Calculated properties

formula  symmetry  system  functional  result  observed
Ga4TeS3  Pm  +2.25% shear deformation between [100] and [010]  LC-ωPBE  theoretical minimum direct band gap 6.676 eV  -
Sb2Se2Te  R-3m  pressurized to 0.5 GPa  optB88-vdW  atomic volume 29 Å³ per atom  Sb2Se2Te (R3m) at ambient pressure: volume 28.79 Å³/atom (diffraction)